GaNb2O8Sc (Cm, monoclinic) was studied in r2SCAN meta-GGA, where its volume equals 13.1 A^3/atom.

BaCuO2 (P3_121, trigonal) was studied in r2SCAN+U, where its volume equals 16.5 A^3/atom.

SrZnSbI (P-3m1) was studied in r2SCAN meta-GGA, where its volume equals 34.3 A^3/atom.

FeNiAs6 (Pn-3) was studied in r2SCAN meta-GGA, where its volume equals 17.5 A^3/atom.

Within r2SCAN meta-GGA, ScFeSi3 (I4mm) is found to have a volume of 14.7 A^3/atom.

Within r2SCAN+rVV10, Ag3VSe4 (P-43m) is found to have a volume of 28.3 A^3/atom.

FeMo2O4 (I4_1/amd, tetragonal) was studied in r2SCAN+U, where its volume equals 12.2 A^3/atom.

Within r2SCAN+rVV10, Br3Hf2IMg2Te4 (P-3m1, trigonal) is found to have a volume of 30.3 A^3/atom.

Within HSE06 hybrid DFT, N4Nb4O12TiZr3 (P1, triclinic) is found to have a volume of 10.9 A^3/atom.

Within r2SCAN meta-GGA, GeMgN2 (P4_12_12, tetragonal) is found to have a volume of 12.1 A^3/atom.

Within r2SCAN+rVV10, MgAlBiTe (R3m) is found to have a volume of 32.6 A^3/atom.

CoOs2P6 (P-1, triclinic) was studied in r2SCAN meta-GGA, where its volume equals 14.2 A^3/atom.

Within r2SCAN meta-GGA, PbThMo10Re2Se4S12 (P-1) is found to have a volume of 19.2 A^3/atom.

Within DFT (PBEsol), Cu3La2Si5 (P4mm, tetragonal) is found to have a volume of 16.9 A^3/atom.

Within r2SCAN meta-GGA, Al2O3 (Cm, monoclinic) is found to have a volume of 10.0 A^3/atom. Experiment gives Al2O3 (R-3c) a volume of 8.47 Å³/atom (300 K, diffraction).

Within r2SCAN meta-GGA, hexagonal Mn3Sn (P63/mmc) is found to have a volume of 16.5 A^3/atom. In the lab, Mn3Sn (P63/mmc) shows a volume of 15.77 Å³/atom (diffraction).

DyMg2Zn (F-43m, cubic) was studied in r2SCAN meta-GGA, where its volume equals 21.4 A^3/atom.

InTe (Fm-3m, cubic) was studied in r2SCAN meta-GGA, where its volume equals 30.2 A^3/atom. In the lab, InTe (Fm-3m) shows a volume of 29.22 Å³/atom (diffraction).

AlBe2CdCuTe5 (P1, triclinic) was studied in r2SCAN+rVV10, where its volume equals 26.4 A^3/atom.

O11SrTa4 (P6_322, hexagonal) was studied in r2SCAN meta-GGA, where its volume equals 13.1 A^3/atom. When it is measured, the volume is 13.05 Å³/atom (295 K, diffraction).

CsO4Re (F-43m, cubic) was studied in PBE0, where its volume equals 25.8 A^3/atom.

CaZn9Al2 (I41/amd) was studied in r2SCAN meta-GGA, where its volume equals 16.0 A^3/atom.

Within r2SCAN meta-GGA, AlGaN3Y (Cc, monoclinic) is found to have a volume of 12.8 A^3/atom.

CuAuInSb (P3m1) was studied in r2SCAN meta-GGA, where its volume equals 20.7 A^3/atom.

Within r2SCAN meta-GGA, Zn4SiO6 (P21) is found to have a volume of 12.1 A^3/atom.

Within r2SCAN meta-GGA, GaO3Sc (P6_3cm, hexagonal) is found to have a volume of 10.9 A^3/atom.

Ge3Sb4Te3 (R3m) was studied in r2SCAN+rVV10, where its volume equals 29.0 A^3/atom.

Sc2CO (Fd-3m) was studied in HSE06 hybrid DFT, where its volume equals 11.9 A^3/atom.

InSiPS (Pmn21) was studied in r2SCAN+rVV10, where its volume equals 20.7 A^3/atom.

AsMo2Te4 (R-3m, rhombohedral) was studied in r2SCAN+rVV10, where its volume equals 25.6 A^3/atom.

MgZr3O (Cmcm) was studied in r2SCAN meta-GGA, where its volume equals 18.5 A^3/atom.

Within r2SCAN meta-GGA, Na2PPt3 (R-3m, rhombohedral) is found to have a volume of 16.3 A^3/atom.